Calculated properties

| Compound | Symmetry | Case | expt. | Method | Remark | Result |
|---|---|---|---|---|---|---|
| hexagonal lanthanum oxide | - | +3% biaxial strain in the (0001) plane, other dimensions held | unstrained La2O3 (P-3m1): highest zone-centre phonon 408 cm⁻¹ (single crystal, Raman spectroscopy) | DFT-PBEsol | without LO-TO splitting | highest Γ-point phonon frequency 421 cm-1 |
| monoclinic CdMg7O8 | P2/m | on the lattice of Mg7ZnO8 | - | DFT-PBE | - | calculated electronic band gap 3.25 eV |